First-principles data

compound; space group; case; method; remark; result; observed
zincblende lead monosulfide; -; -; LDA; -; volume 34.2 Å³ per atom; PbS (Fm-3m): volume = 26.15 Å³/atom (diffraction)
cadmium metaarsenate (CdAs2O6); P-31m; under uniaxial strain of +2.25% in the [0001] direction; HSE06@PBE; -; theoretical smallest direct gap 4.247 eV; -
NiAgCu2; P4/mmm; -; PBEsol; -; elastic Debye temperature 340.3 K; -
ordered Ga0.5Al0.5Sb; I-42d; -; PBEsol; -; "elastic constant C13 38.84 GPa; elastic constant C33 80.78 GPa; elastic constant C44 38.09 GPa; Poisson's ratio (Hill average) 0.262; Vickers hardness (empirical estimate) 4.522 GPa; longitudinal speed of sound in a polycrystal 4.362 km/s"; Ga0.5Al0.5Sb (alloy, F-43m): Knoop hardness = 335 kgf/mm² (polycrystal)
sodium lutetium sulfide (NaLuS2); C2/m; -; PBEsol; -; elastic Debye temperature 309.1 K; -
potassium orthomolybdate (K2MoO4); Fd-3m; -; PET-OMAD-S (machine-learned potential); -; "lowest optical phonon at the zone centre (negative if imaginary) 66.99 cm⁻¹; mean lattice thermal conductivity at 300 K 1.248 W/(m K); mean lattice thermal conductivity at 300 K with a single isotope of each element 1.257 W/(m K)"; -
CaMg3S4; Pm-3m; -; HSE06@PBE; -; theoretical band gap 3.51 eV; -
Heusler HfPd2Al; Fm-3m; at 8 GPa; LDA; -; lowest optical phonon at the zone centre (negative if imaginary) 96.62 cm⁻¹; -
Pt2Al3; P-3m1; +1% axial strain along [0001] at fixed cross-section; r2SCAN; -; "density of states within about 0.2 eV of the Fermi level 0.163 states/eV per atom; Drude plasma energy (mean over directions) 5.500 eV; Drude plasma energy (in the basal plane) 5.999 eV; Drude plasma energy (along c) 4.330 eV; resistivity times mean free path, ρλ (mean over directions) 17.55 10⁻¹⁶ Ω m²; resistivity times mean free path, ρλ (in the basal plane) 14.72 10⁻¹⁶ Ω m²"; -
NaAlSi; F-43m; -; PBEsol; without LO-TO splitting; top optical phonon 334 cm⁻¹; -
carbon (C); Fd-3m; under 9 GPa pressure; SCC-DFTB (tight binding); -; volume 5.5 Å³ per atom; C (Fd-3m) at ambient pressure: volume = 5.67 Å³/atom (323 K, diffraction)
ordered CdS0.5Se0.5; P-4m2; biaxial ε_∥ = -2.4%, (001) plane; PBE; -; volume 27.2 Å³ per atom; -
GaAl2N3; I-4m2; -; r2SCAN; doubtful; mean electron mass 0.27 electron masses; -
GaBPSb; P3m1; under 1.5 GPa pressure; PBEsol; -; volume 18.7 Å³ per atom; -
beta-Sn; I41/amd; at 6 GPa; PW91; -; volume 26.2 Å³ per atom; Sn (I41/amd) at ambient pressure: volume = 27.06 Å³/atom (298 K, diffraction)
InAl2PAs2; I-4m2; -; PBEsol; -; "transverse speed of sound in a polycrystal 2.954 km/s; elastic Debye temperature 341.6 K"; -
SiC; P-6m2; -0.5% biaxial strain in the (0001) plane; LDA (VWN); -; theoretical smallest direct gap 1.834 eV; unstrained SiC (3C, F-43m): smallest direct gap = 6.0 eV (298 K)
dibarium nitride (Ba2N); R-3m; [11-20], [0001] shear strain component = +6.75%; PBEsol; -; "mean distance to the nearest neighbour 2.703 Å; shortest distance from N to its first shell of neighbours 2.703 Å; longest distance from N to its first shell of neighbours 2.707 Å"; -
laurite (ruthenium(IV) sulfide); -; -; PBEsol; -; volume 14.5 Å³ per atom; volume = 14.72 Å³/atom (diffraction)
KAsS2; R-3m; -; PBE; -; energy of formation -0.57 eV per atom; -
InBN2; P-4m2; -; LDA; -; "elastic constant C13 166.2 GPa; elastic constant C33 453.4 GPa; elastic constant C44 125.9 GPa; Poisson's ratio (Hill average) 0.281; longitudinal speed of sound in a polycrystal 7.721 km/s; transverse speed of sound in a polycrystal 4.264 km/s"; -
AlB2N3; I-4m2; -0.5% biaxial strain in the (100) plane; PET-OMat-S (machine-learned potential); -; "mean lattice thermal conductivity at 300 K 172.0 W/(m K); lattice thermal conductivity across the c axis at 300 K 199.4 W/(m K); mean lattice thermal conductivity at 300 K with a single isotope of each element 184.2 W/(m K)"; -
NaCl-type barium monotelluride; -; biaxial ε_∥ = +1%, (001) plane; r2SCAN; -; volume 44.8 Å³ per atom; unstrained BaTe (Fm-3m): volume = 42.62 Å³/atom (diffraction)
Ca3NSb; Pm-3m; under uniaxial strain of +0.8% in the [001] direction; RPBE; -; volume 24.0 Å³ per atom; unstrained Ca3NSb (Pm-3m): volume = 22.87 Å³/atom (diffraction)